[r²SCAN+rVV10] Cs4Pt3O3(TeO3)2 [P31m]: shear modulus = 9 GPa, Young's modulus = 25 GPa
[PBEsol, at the ground state's structure] Cs2LuYSi2S8 [P1, No. 1]: estimated depth of Ce³⁺'s 5d level below the conduction band = 0.65 eV
[r²SCAN+rVV10] Al2Cr2O9 [P-3m1, No. 164]: formation energy = -2.3 eV per atom
[r²SCAN+rVV10] CsHf2Te4 [P2/m]: density = 6.32 g/cm³, energy above competing phases = -7 meV/atom, cohesive energy = 4.52 eV/atom, states at Fermi level = 0.37 per eV per atom
[r2SCAN meta-GGA] Cr4C3N [Pmm2]: volume = 8 Å³ per atom
[r2SCAN meta-GGA] KPb5ScO12 [C2/m]: volume = 16 Å³ per atom
[r²SCAN+rVV10] CsAlF4 [P4/mbm, No. 127]: bulk modulus = 51 GPa
[r²SCAN, against HSE06's band edges] ordered In1.5Al0.5S3 [I41/amd, No. 141], magnesium on the indium site (Mg_In): defect's acceptor level, above the valence-band top = 0.86 eV, defect's deepest level, from the nearer band edge = 0.86 eV
[r2SCAN meta-GGA] CoCu2Ga7 [P4/mnc, No. 128]: shear modulus = 42 GPa, Young's modulus = 113 GPa
[DD-r²SCANH with spin-orbit coupling] Ge2SiN4 [P21/m, No. 11]: excess of the least direct gap over the band gap by DD-r2SCANH = 0.06 eV
[HSE06 hybrid DFT] SrTi2O5 [Cmcm, No. 63]: computed band gap = 4.9 eV
[r2SCAN meta-GGA] ordered Hf0.25Zr0.75O2 [P-4m2, No. 115]: formation energy = -3.7 eV per atom
[r²SCAN+rVV10] Mg2SiTe4 [I-4, No. 82]: volume = 32 Å³ per atom
[r2SCAN meta-GGA] Zn12InHfTi4O7N11 [Pc, No. 7]: volume = 12 Å³ per atom
[r2SCAN meta-GGA] Lu6Hf3N10 [C2/m, No. 12]: density = 11.40 g/cm³, energy above competing phases = 42 meV/atom, cohesive energy = 6.85 eV/atom
[HSE06 hybrid DFT] LiGeSe2 [P21/c, No. 14]: computed least direct gap = 2.34 eV, computed band gap with spin-orbit coupling = 2.24 eV; vs experiment: LiGeSe2 (P-1): band gap 2.08 eV (UV-visible-NIR diffuse reflectance)
[r2SCAN meta-GGA] Mn2CoAl [F-43m, No. 216]: elongation of the equilibrium shape = 1, flatness of the equilibrium shape = 1, mean surface energy of the equilibrium shape = 2.17 J/m², formation energy of a 5 nm particle = -0.078 eV per atom, sphericity of the equilibrium shape = 0.96
[r2SCAN meta-GGA] Ce3Pd2O8(112) [I4/mmm, No. 139], on: cation: adsorption energy of NH3 on a metal or metalloid ion = -1.88 eV
[r2SCAN meta-GGA] Hf3Os2Bi2(001) [I4/mmm, No. 139]: surface energy = 0.1 J/m²
[r²SCAN+rVV10] Ti15S28 [P-3, No. 147]: shear modulus = 35 GPa, Young's modulus = 84 GPa
[r2SCAN meta-GGA] IrPd4Pt19Cu8 [Cmmm]: bulk modulus = 238 GPa
[r2SCAN meta-GGA] KZr2NiIr3PdAl2SbAs(0001) [R3m, No. 160], non-spin-polarized: surface energy = 0.5 J/m²
[HSE06 hybrid DFT] monoclinic Cu2GeS3, carriers: holes: hole mass in HSE06, in the lightest direction = 0.25 mₑ, hole mass in HSE06, in the heaviest direction = 2.64 mₑ, assured density-of-states mass of the holes in HSE06 = 1.19 mₑ, complexity factor of the holes in HSE06 = 2.7, assured complexity factor of the holes in HSE06 = 2.7, least vertical distance from the holes' band to the next, near its edge, in HSE06 = 0.03 eV
[r²SCAN+rVV10] ordered Cs0.5Rb0.5ScO2(110) [P4mm, No. 99]: surface energy = 1.0 J/m²
[r2SCAN meta-GGA] Sc2AlN [C2/c, No. 15]: shear modulus = 83 GPa, Young's modulus = 198 GPa
[r2SCAN meta-GGA] Gd2O3 [R-3m]: magnetic moment = 0.0 μB per atom
[HSE06 hybrid DFT] KScZrO4 [P-421m, No. 113]: computed least direct gap = 4.98 eV
[r2SCAN meta-GGA] Hf3AlSi2(113) [Cmcm, No. 63], slab: large: adsorption energy of H by r2SCAN = -0.82 eV, adsorption energy of N by r2SCAN = -2.13 eV, adsorption energy of H less that of N by r2SCAN = 1.32 eV
[r2SCAN meta-GGA] CrSe2 [C2/m, No. 12] (remark: the magnetic order is undecided): magnetic moment = 0.0 μB per atom
[r2SCAN meta-GGA] Sc4Mg11Si [P21/m, No. 11]: energy above competing phases = 65 meV/atom, states at Fermi level = 0.49 per eV per atom
[r2SCAN meta-GGA] Ti3C2N [P4/nmm], (001) surface: surface energy = 1.2 J/m²
[r2SCAN meta-GGA] K4PtO5 [C2]: largest atomic moment = 0.58 μB, magnetisation = 0.00 T, lead of parallel spins over the best other order = -2 meV per magnetic atom